Crystal & Symmetry & System & Method & Remark & Result & expt. \\
\hline
ScInGa2N4 & R-3m & -2.4% biaxial strain in the (0001) plane & GGA-PBEsol & - & energy difference ΔE with respect to the unstrained lattice 19.81 meV atom⁻¹; avg. in-plane stress (+ = tension) -12.84 GPa & - \\
Mg2ScTaO6 & R3 & +0.75% biaxial strain in the (0001) plane & r²SCAN & - & ε_zz (z normal to the (0001) plane) -0.532 % & - \\
YLu3Co4C4 & I-42m & - & HSE & - & magnetization M 0.65 Bohr magnetons per atom & - \\
monoclinic In4GaAs5 & Cm & - & PET-MAD-S 1.6 (machine-learned potential) & - & B_0 56 GPa & - \\
tetragonal Sn2Mn2Ba & I4/mmm & shear strain of +1.5% between the [100] and [001] directions & optB86b-vdW & - & magnetization M 0.00 Bohr magnetons per atom & - \\
orthorhombic InZnAg2 & Fmmm & - & HSE & - & N(E) within ~0.4 eV of E_F 0.244 states/eV per atom & - \\
orthorhombic Li2CsF3 & Immm & in the RbLi2F3 lattice & HSE & - & calculated E_g 9.12 eV & - \\
D019 Al3La & - & - & r²SCAN & - & formation energy from the elements -0.49 eV atom⁻¹ & formation enthalpy = -0.456 eV/atom (powder, direct calorimetry) \\
rhombohedral Sn2GeSi2 & R-3m & - & PET-MAD-S 1.6 (machine-learned potential) & - & atomic volume 26.2 Å³/atom & - \\
tetragonal Ga4Ge2TeSe & I-4 & - & PET-MAD-S 1.6 (machine-learned potential) & - & polycrystalline shear modulus in the Voigt-Reuss-Hill approximation 30.42 GPa; VRH Young's modulus 77.48 GPa; maximum zone-centre vibrational frequency of the computational cell 297.2 cm^-1; mixing enthalpy with respect to I-42d Ga2GeTe and I-42d Ga2GeSe 8.553 meV atom⁻¹; Hill-averaged Poisson ratio 0.273; polycrystalline longitudinal sound velocity 4.322 km/s & - \\
rhombohedral VCu3Se3Te & R3m & - & r²SCAN & - & CBM effective mass 1.61 m₀ & - \\
monoclinic LaSrN4 & C2 & - & SCAN+rVV10 & doubtful: it includes the strain energy of another functional's geometry & formation energy from the elements -0.93 eV atom⁻¹ & - \\
monoclinic RuMnAs4 & P2/m & - & MACE-MPA-0 (machine-learned potential) & - & lowest zone-center optical phonon frequency (negative if imaginary) 101.0 cm^-1 & - \\
rhombohedral Pb2GeSn & R-3m & - & rev-vdW-DF2 & - & formation energy from the elements 0.20 eV atom⁻¹ & - \\
trigonal Au2Ca2PSb & P3m1 & - & GGA-PBEsol & - & B_0 60 GPa & - \\
tetragonal CrWZr4 & P4/mmm & in the Ta4WCr lattice & GGA-PBEsol & without LO-TO splitting & highest Γ-point phonon frequency 246 cm^-1 & - \\
tetragonal PtMoNb2 & P4/mmm & in the Nb2MoCu lattice & r²SCAN & - & in-plane ρλ product 7.989 10⁻¹⁶ Ω m²; c-axis resistivity scaling figure of merit (ρ_0λ) 6.199 10⁻¹⁶ Ω m² & - \\
orthorhombic ZnMg4Ag & Cmmm & - & HSE & - & calculated E_g 0.00 eV & - \\
Ca2PtAuN & P4/mmm & - & BLYP & - & formation energy from the elements -0.99 eV atom⁻¹ & - \\
cubic Ra2NaO6Br & Fm-3m & - & TM & - & formation energy from the elements -1.52 eV atom⁻¹ & - \\
monoclinic GaAgMgTe3 & Cm & - & PET-OMat-S (machine-learned potential) & - & formation energy from the elements -0.47 eV atom⁻¹ & - \\
tetragonal Ga2TiMg & P4/mmm & in the MgZrGa2 lattice & GGA-PBEsol & - & 300 K lattice-scattering resistivity in the basal plane 15.82 μΩ-cm; phonon resistivity ρ_ph parallel to c at T = 300 K 13.58 μΩ-cm; λ_e-ph 0.231; mean free path of electrons at 300 K 10.57 nm & - \\
orthorhombic Zn2Ta3Zr & Fmm2 & - & PET-OMat-S (machine-learned potential) & - & formation energy from the elements 0.02 eV atom⁻¹ & - \\
monoclinic Zr5HfN2 & C2 & - & HSE12s & - & atomic volume 18.0 Å³/atom & - \\
monoclinic MnScLi2Se4 & P2/m & - & HSE & - & N(E) within ~0.4 eV of E_F 0.177 states/eV per atom; spin polarisation near the Fermi level 92.02 %; largest local spin magnetic moment μ_spin 4.285 μB & - \\
tetragonal Ni2TiB2 & I4/mmm & - & GGA-PBEsol & - & atomic volume 9.3 Å³/atom & - \\
MgY2InO & P4/mmm & - & HSE & doubtful: the cell and its end members may not have kept one structure & mixing enthalpy with respect to Pm-3m MgY3O and Pm-3m MgIn3O -240.2 meV atom⁻¹ & - \\
orthorhombic InCl & Cmcm & -0.75% isotropic strain within the (001) plane & LDA & - & energy difference ΔE with respect to the unstrained lattice 0.487 meV atom⁻¹; avg. in-plane stress (+ = tension) -0.196 GPa & - \\
Na2Au2SnPbO4 & C2 & - & SevenNet-l3i5 (machine-learned potential) & doubtful: it relaxed to a cell whose proportions differ from the given one's by over 8% & atomic volume 16.1 Å³/atom & - \\
monoclinic InSeS & P21/c & - & HISS & - & calculated lowest direct bandgap 2.792 eV & - \\
tetragonal SiGe9 & I-4m2 & - & HISS & - & CBM effective mass 0.26 m₀ & - \\
NiCuAl2 & P4/mmm & - & GGA-PBEsol & - & B_0 154 GPa & - \\